Simulation summary

LaPtZn (P-62m) by DFT (r2SCAN) → reflectance at 450 nm 37 %, reflectance at 550 nm 58 %, reflectance at 633 nm 58 %, reflectance at 650 nm 57 %
Nb4FeSi3 (I4/mcm) by DFT (r2SCAN) → occupation n_4d per Nb atom 4.4, mean energy of the filled niobium 4d states measured from the Fermi level -2.53 eV, occupation n_3d per Fe atom 6.7, mean energy of the filled iron 3d states measured from the Fermi level -2.82 eV, occupation n_3p per Si atom 2.9, mean energy of the filled silicon 3p states measured from the Fermi level -3.78 eV
Pt(PO4)(OH) (P-1) by DFT (r2SCAN) → mean atomic volume 10.5 Å³/atom
AuOCl (R-3) by DFT (r2SCAN) → rate of change of the band gap with pressure 45.9 meV/GPa, theoretical hydrostatic deformation potential of the gap (dE_g/dlnV) -2.47 eV, theoretical change in the smallest direct energy gap per unit volumetric strain -2.72 eV, bulk modulus under hydrostatic loading 53.8 GPa
Ruddlesden-Popper SrSm2Al2O7 by DFT (r2SCAN) → bulk modulus B0 189 GPa [measured: bulk modulus 159.8 GPa (polycrystal, sound velocity)]
Sr6PdPt (R-3) by DFT (r2SCAN) → perceptual lightness L* 82, a* coordinate in CIELAB color space 0.00, CIELAB b* (+ yellow, − blue) 15, chroma in the CIE L*a*b* colour space 15
FeCu2Al4 (R-3m) by DFT (r2SCAN) → bulk modulus B0 120 GPa
FePd3 (I4/mmm) by DFT (r2SCAN) → mean atomic volume 14.4 Å³/atom
Ba4MgIn2 (R-3m) by DFT (r2SCAN) → shortest Ba–In bond length 3.64 Å, shortest Ba–Mg bond length 3.72 Å
LaYPtGa (Amm2) by DFT (r2SCAN) → real part of the dielectric function at 633 nm -3.4, imaginary relative permittivity (2nk) at 633 nm 15
AgMoO3F (P21/m) by DFT (r2SCAN) → electron mass 3° off the a-axis 0.92 mₑ, electron effective mass me* along the b direction 2.5 mₑ, electron mass 3° off the ab-plane normal 8.5 mₑ
Y3Zn4Si4 (Immm) by DFT (r2SCAN) → theoretical band-gap energy 0.00 eV
SbO2F (C2/c) by DFT (r2SCAN) → average atomic basin volume of antimony from Bader analysis 8.9 Å3, average atomic basin volume of oxygen from Bader analysis 14.2 Å3, average atomic basin volume of fluorine from Bader analysis 13.0 Å3
NiPdPt6 (P4/mmm) by DFT (r2SCAN) → formation enthalpy -0.07 eV atom⁻¹
La2MnScS6 (P21/c) by DFT (r2SCAN) → elastic stiffness constant C11 96.5 GPa, elastic stiffness constant C12 57.5 GPa, elastic stiffness constant C13 55.2 GPa, elastic stiffness constant C22 120 GPa, elastic stiffness constant C23 52.9 GPa, elastic stiffness constant C33 140 GPa
Ba2Pd4SnGe3 (P-4m2) by DFT (r2SCAN) → optical absorption per unit volume of a small spherical particle in water between 400 and 700 nm 33 μm²/μm³, optical absorption per unit volume of a small spherical particle in water between 700 and 1350 nm 4.9 μm²/μm³
YBiGeO5 (Pbca) by DFT (r2SCAN) → average partial charge on yttrium by Bader partitioning 2.30 e, average partial charge on bismuth by Bader partitioning 1.95 e, average partial charge on germanium by Bader partitioning 2.45 e, average partial charge on oxygen by Bader partitioning -1.34 e
CaPuBr6 (R-3) by r2SCAN+U → net spin moment 0.50 μB per atom
CaRh2Ge2 (I4/mmm) by DFT (r2SCAN) → mean imaginary part of the interband dielectric function from 800 to 2500 nm 22
Ca2PdCu3Ga4 (P-4m2) by DFT (r2SCAN) → average partial charge on calcium by Bader partitioning 1.41 e, average partial charge on palladium by Bader partitioning -0.83 e, average partial charge on copper by Bader partitioning -0.52 e, average partial charge on gallium by Bader partitioning -0.11 e
CsFeTi2O6 (C2/c) by hybrid DFT (HSE06) → theoretical band-gap energy 3.98 eV
Cs3NaTe2 (Ibam) by r2SCAN+rVV10 → hole effective mass along the c axis 1.0 mₑ, hole effective mass along a 3.2 mₑ, hole eff. mass (b direction) 36 mₑ
PtBiSb (P213) by DFT (r2SCAN) → real part of the dielectric function at 633 nm 4.8, imaginary relative permittivity (2nk) at 633 nm 36
Ba2LuS3Br (P4/nmm) by r2SCAN+rVV10 → energy above the hull (EAH) 35 meV atom⁻¹, E_coh 5.26 eV atom⁻¹, ρ 4.97 g/cm3
ZnIn6Sb2 (P-62m) by r2SCAN+rVV10 → magnitude of e²qQ/h at the Sb site 96.8 MHz, highest pure quadrupole resonance frequency of antimony 29.0 MHz
Cs5AlH8 (I-4) by r2SCAN+rVV10 → energy separation between the two highest valence bands 0.00 eV
MgCu3 (I4/mmm) by DFT (r2SCAN) → perceptual lightness L* 88, a* coordinate in CIELAB color space 5, CIELAB b* (+ yellow, − blue) 27, chroma in the CIE L*a*b* colour space 27
Lu2Ru2O7 (Fd-3m) by DFT (r2SCAN) → bulk modulus B0 216 GPa
Ge2S5 (P-1) by r2SCAN+rVV10 → elastic stiffness constant C45 -1.7 GPa, elastic stiffness constant C46 3.5 GPa, elastic stiffness constant C56 -1.5 GPa
KEuMnH6 (F-43m) by DFT (r2SCAN) → net spin moment 0.56 μB per atom
Fe4Ni15Ir (P4/mmm) by DFT (r2SCAN) → Fe-projected spin moment magnitude from a calculation with spin-orbit coupling 3.17 μ_B, Ni-projected spin moment magnitude from a calculation with spin-orbit coupling 0.78 μ_B, Ir-projected spin moment magnitude from a calculation with spin-orbit coupling 0.69 μ_B, total ms (with SOC) 23.72 μB per formula unit
CuZnSeS (R3m) by DFT (r2SCAN) → plasma frequency 3.67 eV, √⟨v_F²⟩ 4.38 ×10⁵ m/s, bulk resistivity × electron mean free path 16.7 ×10⁻¹⁶ Ω m², smallest principal plasma frequency 3.27 eV, maximum plasma energy ħω_p 3.86 eV, resistivity–mean free path product along the best axis 15.2 ×10⁻¹⁶ Ω m²